Simulation summary

Within DFT-PBEsol, L12 Ni3Fe is found to have a magnetic moment of 1.19 μB/atom. As measured, Ni3Fe (Pm-3m) has a saturation moment per atom of 1.2 μB (Cu3Au type, 0 K, ordered state). Within DFT (LDA), monoclinic indium monoselenide [C2/m, monoclinic] (remark: doubtful: it relaxed to a cell whose proportions differ from the given one's by over 8%; without LO-TO splitting) is found to have an ω_max(Γ) of 220 cm-1. Measurements on InSe (gamma (layered), R3m) find a highest zone-centre phonon of 227 cm⁻¹ (Raman). Within PET-OMAD-S (machine-learned potential), TlInN2 [Cm, monoclinic] is found to have a cell volume per atom of 16.4 Å^3/atom. Within rev-vdW-DF2, Sn4PtTe10 [P-3m1, trigonal] (external pressure of 2 GPa) is found to have a lattice constant a of 4.185 Å, a lattice constant c of 28.43 Å, a density of 7.495 g/cm³, a ⟨dNN⟩ of 2.954 Å, a shortest Pt–neighbor distance in the first coordination shell of 2.740 Å and a longest Pt bond length in the first coordination shell of 2.740 Å. TaNb4CN4 [P3m1, trigonal] (strained +2.25% in shear between [11-20] and [0001]) was studied in DFT-PBE, where its computed band gap equals 0.00 eV. Within HSE06@PBE, YBiIn2O6 [P-3m1] (+4.5% biaxial strain in the (0001) plane) is found to have a computed smallest valence-to-conduction band gap at the same k-point of 3.788 eV. MgTe [F-43m] was studied in HSE06+D3(BJ), where its computed smallest valence-to-conduction band gap at the same k-point equals 3.252 eV. Experiment gives MgTe (F-43m) a band gap of 3.5 eV (quoted in the Experimental column of Table 1). Within DFT-PBEsol, GaAlO3 [Cm] (-1.5% biaxial strain in the (001) plane) is found to have a strain energy per atom of 5.035 meV per atom and a mean in-plane normal stress in the tension-positive convention of -5.082 GPa. Co2PdNiGe4 [Pm] (+1.5% biaxial strain in the (001) plane) was studied in DFT-PBEsol, where its lattice constant a equals 5.478 Å, its b-axis lattice constant equals 3.410 Å, its lattice constant c equals 5.889 Å, its density equals 8.656 g/cm³, its ⟨dNN⟩ equals 2.349 Å and its shortest Co–neighbor distance in the first coordination shell equals 2.273 Å. Within DFT (LDA), Sr4As2O [I4/mmm, tetragonal] is found to have a cell volume per atom of 26.0 Å^3/atom. spinel zinc thioaluminate ([110] axis strained uniaxially by +1.6%) was studied in DFT-PBE, where its density equals 3.177 g/cm³, its ⟨dNN⟩ equals 2.377 Å, its shortest Al–neighbor distance in the first coordination shell equals 2.419 Å, its longest Al bond length in the first coordination shell equals 2.445 Å and its avg. transverse strain εT equals -0.421 %. When unstrained ZnAl2S4 (spinel, Fd-3m) is measured, the density is 3.306 g/cm³ (X-ray density). Within RPBE, TaVC2 [P-6m2, hexagonal] is found to have a ΔEf of -0.41 eV per atom.